Formula & Space group & Case & Functional & Remark & top zone-centre optical mode [cm⁻¹] & experiment \\
\hline
gallium(III) selenide & R-3m & - & LDA & without LO-TO splitting & 239 & - \\
ordered Zr0.5Hf0.5N & P-6m2 & - & PET-OMat-S (machine-learned potential) & without LO-TO splitting & 626 & - \\
NiPtPd & P3m1 & - & MACE-MPA-0 (machine-learned potential) & without LO-TO splitting & 235 & - \\
B1 strontium oxide & - & - & PET-OMat-S (machine-learned potential) & without LO-TO splitting & 196 & highest zone-centre phonon = 224 cm⁻¹ \\
rock-salt KCl & Fm-3m & - & LDA & without LO-TO splitting & 162 & highest zone-centre phonon = 145.4 cm⁻¹ \\
nickel monosilicide & Pmmn & under 8 GPa pressure & PBEsol & without LO-TO splitting & 448 & NiSi (Pnma): highest zone-centre phonon = 398 cm⁻¹ (film, Raman scattering at room temperature) \\
PtSnSe4 & - & 2D sheet, +0.5% in-plane biaxial strain & PBEsol & without LO-TO splitting & 236 & - \\
AgK5Se3 & P-62m & (0001) in-plane biaxial strain of -1.5% & PBEsol & without LO-TO splitting & 185 & - \\
ordered CuAl0.5Ga0.5S2 & I-4 & - & r2SCAN+D4 & without LO-TO splitting & 444 & - \\
SnHfGe2O8 & Cmmm & - & SevenNet-0 (machine-learned potential) & without LO-TO splitting & 779 & - \\
HfO2 & P42/nmc & +3% shear strain between [001] and [100] & PBEsol & without LO-TO splitting & 676 & unstrained HfO2 (monoclinic, P21/c): highest zone-centre phonon = 774 cm⁻¹ (highest Raman-active mode, Raman spectroscopy) \\
ZnPd5Se & P4/mmm & in the unit cell of Pd5CdSe & MACE-MPA-0 (machine-learned potential) & without LO-TO splitting & 160 & - \\
Na2Tl2PBr & P4mm & - & PET-MAD-S 1.6 (machine-learned potential) & without LO-TO splitting & 260 & - \\
rock-salt CsBr & Fm-3m & -1.5% biaxial strain in the (001) plane & PBE & without LO-TO splitting & 72 & unstrained CsBr (Pm-3m): highest zone-centre phonon = 76.39 cm⁻¹ (measured phonon dispersion) \\
rock salt calcium oxide & - & under 6 GPa pressure & PBE+D3(BJ) & without LO-TO splitting & 322 & CaO (Fm-3m) at ambient pressure: highest zone-centre phonon = 295 cm⁻¹ (infrared dielectric response) \\
zinc blende gallium arsenide & F-43m & (001) in-plane biaxial strain of +3% & SCAN & without LO-TO splitting & 268 & unstrained GaAs (F-43m): highest zone-centre phonon = 269.1 cm⁻¹ (polycrystal, 295 K, micro-Raman) \\
ordered HgS0.5Se0.5 & P-4m2 & (001) in-plane biaxial strain of +0.5% & PBE & without LO-TO splitting & 207 & - \\
GeSi2N4 & R3m & +1.5% axial strain in the [0001] direction & PBE & without LO-TO splitting & 896 & - \\
Al2YScN4 & P4/mmm & - & PET-OMat-S (machine-learned potential) & without LO-TO splitting & 736 & - \\
ordered Ge0.125Si0.875 & Amm2 & under 4.5 GPa pressure & PET-OMAD-S (machine-learned potential) & without LO-TO splitting & 524 & - \\
VWS4 & - & 2D sheet, +2.4% in-plane biaxial strain & SevenNet-0 (machine-learned potential) & without LO-TO splitting & 382 & - \\
NiCo11Mo2Ta2 & Amm2 & - & EAM (force field) & without LO-TO splitting & 302 & - \\
Mo7Ta & P2/m & - & EAM (force field) & without LO-TO splitting & 282 & - \\
hafnium silicate & P21/m & in the unit cell of HfTiO4 & PBE & without LO-TO splitting & 922 & unstrained HfSiO4 (I41/amd): highest zone-centre phonon = 1018 cm⁻¹ (Raman spectroscopy) \\
ordered Ge0.5Si0.5S2 & P-4m2 & - & SevenNet-l3i5+D3(BJ) (machine-learned potential) & without LO-TO splitting & 584 & - \\
omega-phase hafnium & - & - & PBEsol & without LO-TO splitting & 118 & - \\
ordered MgSn0.5Ge0.5O3 & R3 & - & rigid-ion Morse (force field) & without LO-TO splitting & 805 & - \\
hexagonal close-packed magnesium & - & (0001) in-plane biaxial strain of -1% & EAM (force field) & without LO-TO splitting & 322 & unstrained Mg (hcp, P63/mmc): highest zone-centre phonon = 7.23 THz (290 K, Γ3+ mode, from force-constant fit to measured phonon data) \\
ordered In1.5Al0.5O3 & R3 & - & SevenNet-l3i5+D3(BJ) (machine-learned potential) & without LO-TO splitting & 632 & - \\
NbW3Se8 & P-6m2 & - & GFN1-xTB (tight binding) & without LO-TO splitting & 309 & - \\
Mo2TiN3 & P-6m2 & - & PET-OMat-S (machine-learned potential) & without LO-TO splitting & 581 & - \\
InTe & - & sheet & PET-OMat-S (machine-learned potential) & without LO-TO splitting & 193 & - \\